[DFT (PBEsol)] monoclinic PdNiPt2Ge2Si2 (Pm), superlattice, 1/1 stacking: ρ_calc = 10.65 g/cc, ⟨dNN⟩ = 2.400 angstrom, lattice parameter along the a axis = 5.492 angstrom, unit cell dimension b = 3.552 angstrom, c = 6.051 angstrom, β angle of the conventional unit cell = 90.07 deg
[DFT (PBE)] MgGeAsP (P-4), 2 + 2 superlattice: electron effective mass m* = 0.09 m₀
[GW (G0W0@PBEsol)] hexagonal ordered W0.5Mo0.5S2 (P-6m2): theoretical electronic band gap = 1.29 eV; vs measured: W0.5Mo0.5S2 (alloy, P63/mmc): band gap 1.4 eV (photoluminescence at ambient conditions)
[hybrid DFT (HSE06)] tetragonal Zn2Mg2SSeTe2 (P4mm), superlattice, 1/1 stacking: theoretical electronic band gap = 0.00 eV
[PET-OMat-S (machine-learned potential)] monoclinic Ni6MoSn (P21/m), superlattice, 2/2 stacking: volume = 12.4 Å³/atom
[DFT (PBE)] orthorhombic SnIn3Cu2Au2 (Pmm2): density of states N(E) averaged over approximately EF ± 0.4 eV = 0.338 states/eV per atom
[DFT-LDA] ZrS2, sheet: theoretical electronic band gap = 0.95 eV
[rSCAN] orthorhombic Cd2ZnMgTe4 (Pmm2), superlattice, 1/1 stacking: electron effective mass m* = 0.13 m₀
[SevenNet-0 (machine-learned potential)] tetragonal WTiO4 (P-421m), superlattice, 2/2 stacking (remark: doubtful: it relaxed to a cell whose proportions differ from the given one's by over 8%): modulus of rigidity (Hill average) = 60.35 GPa, Hill-averaged Young's modulus = 163.8 GPa, polycrystalline Poisson's ratio ν (Hill average) = 0.357, speed of sound (longitudinal, polycrystalline) = 6.197 km/s, transverse acoustic velocity vT in polycrystalline form = 2.923 km/s, θD^el = 432.8 K
[DFT-LDA] TiSSe, sheet, two layers, turned 180°, S over Se: density of states N(E) averaged over approximately EF ± 0.2 eV = 0.255 states/eV per atom
[DFT (PBEsol)] trigonal Al2Li2P2IBr (P3m1), superlattice, 2/2 stacking: ρ_calc = 2.793 g/cc, ⟨dNN⟩ = 2.397 angstrom, lattice parameter along the a axis = 4.224 angstrom, c = 25.90 angstrom, mean separation ⟨d⟩ between iodine and its 4 closest neighbors = 2.943 angstrom, mean separation ⟨d⟩ between bromine and its 4 closest neighbors = 2.794 angstrom
[PET-OMAD-S (machine-learned potential)] HfZr (P-6m2), 3 + 3 superlattice: volume = 22.1 Å³/atom
[rev-vdW-DF2] BiSnSbTe4, nanosheet, 2L, θ = 180°, Te aligned over a deeper Te atom: lattice parameter along the a axis = 4.379 angstrom, ⟨dNN⟩ = 3.096 angstrom, z_max − z_min of the atomic positions = 25.39 angstrom, center-to-center interlayer distance = 14.16 angstrom
[optB88-vdW] monoclinic Pb4C2SiGe (Pm), superlattice, 1/1 stacking (remark: doubtful: it includes the strain energy of another functional's geometry): formation enthalpy = 1.07 eV/atom
[DFT (PBE)] tetragonal TiSrO3 (P4mm): ρ_calc = 4.946 g/cc, ⟨dNN⟩ = 2.078 angstrom, lattice parameter along the a axis = 3.932 angstrom, c = 3.983 angstrom, mean separation ⟨d⟩ between strontium and its 4 closest neighbors = 2.718 angstrom; vs measured: TiSrO3 (isometric, Pm-3m): density 5.13 g/cm³ (single crystal)
[HSEsol] BiSbSe2Te, nanosheet, bilayer, 0° twist, Se atop Se: theoretical electronic band gap = 1.11 eV